Calculations on the (0001) face of CsMo₃S₃ in P6₃/m, #176 (t_film = 4.4 Å) with r²SCAN+rVV10 yield an E_vac − E_VBM of 4.23 eV.
Calculations on Bi substituting for Ti (Bi(Ti)) (site 2 of 2) in Ni3Ti-type TiPd₃ (substituted fraction x = 1/12) with GGA-PBEsol yield a ΔE_sub of 2.04 eV.
Calculations on a thin (001)-oriented layer of Y₂GeSb (film thickness ~8 Å, plane indexed on the ordered lattice, Lu replacing the outermost Y atoms) with r²SCAN yield a calculated energy gap of 0.00 eV.
Experiment gives Al0.5In0.5N (alloy, wurtzite, P63mc) an optical gap of 2.56 eV (film, sputtered on sapphire, degenerate n-type 10^20-10^21 cm-3, Burstein-Moss shifted). With HSE, we obtain for the (100) face of InAlN₂ in Pna2₁, #33 (t_film = 8.6 Å) a calculated lowest direct bandgap of 2.278 eV.
With LMBJ, we obtain for TaIrZn₂ in F4̄3m, #216 a calculated largest energy gap near the Fermi level of 0.259 eV and a calculated energy gap between occupied and unoccupied states of 0.259 eV.
With r²SCAN, we obtain for a neutral vacancy on the As sublattice (V(As)) in Ni₉Ge₂As in P4/mmm, #123 (periodic cell with 48 atoms) a DOS within ~0.4 eV of EF of 0.768 states/eV per atom.
Calculations on the (010) surface of La3Pd2Au3 in Cmcm (10.5 Å film) with r²SCAN yield a surface energy per unit area of 0.91 J/m².
Calculations on the (100) face of Na₂AgPO₄ in I4̄2m, #121 (t_film = 7.2 Å) with HSE yield a calculated energy gap of 1.50 eV.
With HSE06+D3(BJ), we obtain for a sheet of LiZnCl3 in Cmc21 (3 layers) a calculated lowest direct bandgap of 6.044 eV.
Calculations on a neutral vacancy on the vanadium sublattice (v(V)) in SrNi₂V₂O₈ in R3̄, #148 (periodic cell with 52 atoms) with HSE yield a calculated largest energy gap near the Fermi level of 2.152 eV, a calculated energy gap between occupied and unoccupied states of 2.152 eV, a net magnetic moment of the simulation cell (spin only) of 3 Bohr magnetons and a largest atomic spin magnetic moment of 1.746 Bohr magnetons.
Calculations on La substituting for Sr (La(Sr)) in SrHOI in C2/m, #12 (substituted fraction x = 1/8) with TM (remark: doubtful: the moment doesn't fit the electron count, so bands are partly filled on this k-mesh) yield a net magnetic moment of the simulation cell (spin only) of 0.889 Bohr magnetons and a largest atomic spin magnetic moment of 0.352 Bohr magnetons.
Calculations on Cd substituting for In (Cd(In)) (site 1 of 2) in Pd₁₂CuIn₃ in P4/mmm, #123 (substituted fraction x = 1/6) with r²SCAN yield a lattice constant a of 3.997 Å, a c of 15.53 Å, a mean distance between the dopant and its 12 nearest neighbours of 2.833 Å and a ΔV/V (per-atom volumes) of -0.068 %.
With HSE, we obtain for a neutral In vacancy in AgHg2InSe4 in I-42m (32-atom cell) a calculated largest energy gap near the Fermi level of 0.449 eV and a calculated energy gap between occupied and unoccupied states of 0.000 eV.
Calculations on Hf substituting for Ca (Hf(Ca)) in CaAgGe₂ in Pnma, #62 (substituted fraction x = 1/8) with HISS yield a DOS within ~0.4 eV of EF of 0.184 states/eV per atom.
With r²SCAN+SOC, we obtain for the (11-20) surface of CaPdCuGa in R3m (4.3 Å film) (remark: doubtful: it includes the strain energy of another functional's geometry) a surface energy per unit area of 1.05 J/m².
Experimentally, undoped BaTiO3 (P4mm) has a band gap of 3.55 eV (polycrystal, optical band gap). With LDA, we obtain for a neutral vacancy on the O sublattice (V(O)) (next to 1 Ti) in tetragonal perovskite BaTiO₃ (periodic cell with 30 atoms) (remark: doubtful: the moment doesn't fit the electron count, so bands are partly filled on this k-mesh) a calculated largest energy gap near the Fermi level of 1.949 eV and a calculated energy gap between occupied and unoccupied states of 0.000 eV.
Calculations on the (112̄0) face of IrNi₂Sb₆ in P3̄1m, #162 (t_film = 6.6 Å) with r²SCAN yield an electron work function of 4.58 eV.
Calculations on the (010) face of CsH₂N in P2₁/m, #11 (t_film = 10.4 Å) with HSE12s yield a calculated lowest direct bandgap of 2.844 eV.
Calculations on CoNiAl₆ in R3m, #160 with EAM (force field) yield an incompressibility of 70 GPa.
Calculations on MnFe3Co in Imm2 with GGA-PBEsol (remark: doubtful) yield a lattice constant a of 2.412 Å, a cell parameter along the b axis of 3.485 Å, a c of 12.09 Å, a D_calc of 9.191 g/cm3, an average nearest-neighbor distance of 2.409 Å and a separation of the closest pair of atoms of 2.403 Å.
With GGA-PBEsol, we obtain for neutral antisite P on the Al sublattice (P(Al)) (next to 4 Sb) in In₃Al₂P₃Sb₂ in Cm, #8 (vs. pure elements, 30 atoms/cell) a formation energy E_f of 1.73 eV.
With OFR2, we obtain for Sr₂CdAl₇ in P4̄m2, #115 a DOS within ~0.4 eV of EF of 0.239 states/eV per atom.
In experiments on La3Au3Sb4 (I-43d), the band gap is 0.15 eV (polycrystal, optical reflectivity). Calculations on La3Au3Sb4 in I-43d with HSE yield a calculated largest energy gap near the Fermi level of 0.917 eV and a calculated energy gap between occupied and unoccupied states of 0.917 eV.
With rMS-RPBEl, we obtain for Ca₄MgAg in P4/mmm, #123 a DOS within ~0.4 eV of EF of 0.851 states/eV per atom.